We ran PBE+D3(BJ) on ordered Mg0.125Cd0.125Zn0.75O [#8] and found that its calculated band gap E_g is 0.9 eV.

When CrTaO4 [I41md] is calculated with HSE06, the calculated band gap E_g is 3.7 eV. When CrTaO4 (alloy, P42/mnm) is measured, the band gap is 2.82 eV (UV-vis diffuse reflectance).

When MgVF5 [#15] is calculated with LDA+U, the calculated band gap E_g is 2.1 eV.

We ran PBE0@PBE on the (100) face of β-GaAlO3 (film thickness 11.5 Å) and found that its calculated band gap E_g is 5.9 eV. Measurements on GaAlO3 (alloy, R-3c) find a band gap of 6.45 eV (film, XPS energy-loss onset).